{"compound": "Zr2Ni2Sn", "space_group": "Cmmm", "system": "+0.75% biaxial strain in the (010) plane", "method": "r²SCAN", "lattice constant a [Å]": 4.052, "lattice constant b [Å]": 13.07, "lattice constant c [Å]": 3.346, "density [g/cm³]": 7.841, "mean distance to the nearest neighbour [Å]": 2.572, "shortest distance from Ni to its first shell of neighbours [Å]": 2.455}
{"compound": "Ta2Co", "space_group": "I4/mcm", "system": "(110) plane strained biaxially by +2%", "method": "r²SCAN", "lattice constant a [Å]": 6.073, "lattice constant c [Å]": 5.065, "density [g/cm³]": 14.98, "mean distance to the nearest neighbour [Å]": 2.581, "shortest distance from Co to its first shell of neighbours [Å]": 2.533, "longest distance from Co to its first shell of neighbours [Å]": 2.635, "lab value": "unstrained Ta2Co (I4/mcm): a = 6.116, c = 4.969 Å (diffraction)"}
{"compound": "LaScGe2O7", "space_group": "C2", "method": "HSE", "lattice constant a [Å]": 7.055, "lattice constant b [Å]": 8.955, "lattice constant c [Å]": 4.866, "density [g/cm³]": 4.846, "mean distance to the nearest neighbour [Å]": 1.829, "β of the conventional cell [°]": 100.4}
{"compound": "LiSn2Cl5", "space_group": "P1", "method": "GGA-PBEsol", "lattice constant a [Å]": 5.562, "lattice constant b [Å]": 6.521, "lattice constant c [Å]": 6.797, "density [g/cm³]": 3.251, "mean distance to the nearest neighbour [Å]": 2.546}